First-principles data

Compound & Symmetry & System & Theory & Remark & Result & experiment \\
\hline
Li2PdAl & F-43m, No. 216 & - & DFT (LDA) & - & average DOS within approximately ±0.2 eV of the Fermi level 0.359 states/eV per atom; mean Fermi speed 8.581 10⁵ m/s; direction-averaged Drude plasma frequency 7.514 eV; direction-averaged resistivity scaling figure of merit (ρ_0λ) 8.069 10⁻¹⁶ Ω m² & - \\
hcp zirconium & - & +2% uniaxial deformation along [11-20], cell otherwise fixed & DFT (r2SCAN) & - & average DOS within approximately ±0.2 eV of the Fermi level 0.863 states/eV per atom; mean Fermi speed 3.717 10⁵ m/s; energy difference ΔE with respect to the unstrained lattice 4.341 meV/atom; σ (uniaxial, tension positive) 2.970 GPa & - \\
ZrCrN2 & P-6m2, No. 187 & - & r2SCAN+rVV10 & - & average DOS within approximately ±0.2 eV of the Fermi level 0.342 states/eV per atom; spin polarization ratio near the Fermi energy 43.72 %; maximum local spin moment 2.842 Bohr magnetons & - \\
Ag3Sb & Pmm2 & - & LAK & - & average DOS within approximately ±0.2 eV of the Fermi level 0.283 states/eV per atom; mean Fermi speed 8.734 10⁵ m/s & - \\
NiCu & P-6m2, No. 187 & (0001) plane strained biaxially by -2% & DFT (LDA) & doubtful & average DOS within approximately ±0.2 eV of the Fermi level 1.172 states/eV per atom & - \\
CaHgGeSb2 & P-6m2, No. 187 & - & DFT (PBEsol) & - & average DOS within approximately ±0.2 eV of the Fermi level 0.561 states/eV per atom & - \\
CoPt3GeSi3 & Pm & - & r2SCAN+rVV10 & - & average DOS within approximately ±0.2 eV of the Fermi level 0.265 states/eV per atom & - \\
Zn3Pt3Si2 & Pmmm, No. 47 & at 8 GPa & DFT (LDA) & doubtful: the k-mesh, or the interpolation on it, may be too coarse & average DOS within approximately ±0.2 eV of the Fermi level 0.273 states/eV per atom & - \\
RuNbN2 & R-3m, No. 166 & - & DFT (LDA) & - & average DOS within approximately ±0.2 eV of the Fermi level 0.411 states/eV per atom; mean Fermi speed 5.728 10⁵ m/s & - \\
PbGeO2Te & I4mm, No. 107 & at the lattice parameters of PbSnO2Te & DFT (PBE) & - & average DOS within approximately ±0.2 eV of the Fermi level 0.558 states/eV per atom & - \\
HfSc3N4 & Pm-3m, No. 221 & +3% uniaxial deformation along [001], cell otherwise fixed & DFT (PBE) & - & average DOS within approximately ±0.2 eV of the Fermi level 0.152 states/eV per atom; energy difference ΔE with respect to the unstrained lattice 12.32 meV/atom; σ (uniaxial, tension positive) 10.82 GPa & - \\
TaGe & F-43m, No. 216 & - & DFT (PBE) & - & average DOS within approximately ±0.2 eV of the Fermi level 0.852 states/eV per atom; mean Fermi speed 3.670 10⁵ m/s & - \\
nickel (Ni) & P6/mmm, No. 191 & - & DFT (PBE) & - & average DOS within approximately ±0.2 eV of the Fermi level 1.948 states/eV per atom; mean Fermi speed 1.614 10⁵ m/s; spin polarization ratio near the Fermi energy -78.53 %; maximum local spin moment 0.671 Bohr magnetons & Ni (fcc, Fm-3m): ordered moment 0.6 μB (for Ni, 0 K, neutron diffraction) \\
fluorite-type AuGa2 & - & - & DFT (PBEsol) & - & average DOS within approximately ±0.2 eV of the Fermi level 0.304 states/eV per atom; mean Fermi speed 11.29 10⁵ m/s; m.p. 693.1 K & melting point 765 K \\
Co2Ni2TiGe & P3m1 & at 5 GPa & SCAN & - & average DOS within approximately ±0.2 eV of the Fermi level 0.663 states/eV per atom & - \\
IrPt & R-3m, No. 166 & (10-10) plane strained biaxially by -1.5% & WC & - & average DOS within approximately ±0.2 eV of the Fermi level 1.258 states/eV per atom; mean Fermi speed 5.053 10⁵ m/s & - \\